DFT results

## Cd2MgO4Zn (P2/m), neutral oxygen monovacancy (next to 3 Cd, 1 Mg and 2 Zn), 32-atom host supercell, chemical potentials taken from the elemental phases
DFT-HSE06 results
ΔEf: 3.3 eV

## ordered In0.25Ga0.75 (100) surface (I4/mmm), thickness t = 6.1 Å
DFT-HSE06 results
remark: doubtful
electronic density of states near the Fermi level (within about 0.2 eV): 0.328 states/eV per atom

## ClH2O2Tb (P21/m)
DFT-PBEsol results
remark: not the ground state
atomic volume: 12 Å3/atom
experiment: volume = 11.88 Å³/atom (140 K, diffraction)

## Al2PdPtZr2 (P-6m2)
DFT-PBEsol results
electronic density of states near the Fermi level (within about 0.4 eV): 0.592 states/eV per atom